DFT results

Q: What does LDA give for Ti3Pt2Ga (P4/mmm, #123)?
A: The cell volume per atom is 15 Å^3/atom.

Task: estimate the HSE06+D3(BJ) result for uzonite (As4S5) (pressurized to 2 GPa).
Answer: cell volume per atom 22 Å^3/atom
Experimentally, As4S5 (P21/m) at ambient pressure has a volume of 25.16 Å³/atom (diffraction).

Task: estimate the PET-MAD-S 1.6 (machine-learned potential) result for MgLi2SiSe4 (Pmn2_1, #31).
Answer: cell volume per atom 24 Å^3/atom

Task: estimate the PBEsol result for WCoIrRh (I-4m2).
Answer: cell volume per atom 13 Å^3/atom

Task: estimate the PBEsol result for WPtCu (P4/nmm).
Answer: cell volume per atom 14 Å^3/atom

Q: What does SCAN+rVV10 give for PtAg3 (P4/mmm)?
A: The cell volume per atom is 16 Å^3/atom.

Q: What does r2SCAN+D3(BJ)-ATM give for ScZrRhCu (F-43m, #216) (pressurized to 3 GPa)?
A: The cell volume per atom is 17 Å^3/atom.

Q: What does non-SCC DFTB (tight binding) give for SiO2 (P2_1, #4) (pressurized to 16 GPa)?
A: The cell volume per atom is 10 Å^3/atom.
Experimentally, SiO2 (P3121) at ambient pressure has a volume of 12.58 Å³/atom (diffraction).

Q: What does r2SCAN give for CsLiAg2Te2 (P-3m1)?
A: The cell volume per atom is 30 Å^3/atom.

Q: What does HSE06 give for Na2TiTeO6 (R3, #146) (ε_biax = -1.6% in the (0001) plane)?
A: The cell volume per atom is 12 Å^3/atom.

Q: What does AM05 give for Mg6La4AgAu (Fmm2, #42)?
A: The cell volume per atom is 26 Å^3/atom.

Task: estimate the PBEsol result for orthorhombic LaYO3 (pressurized to 9 GPa).
Answer: cell volume per atom 14 Å^3/atom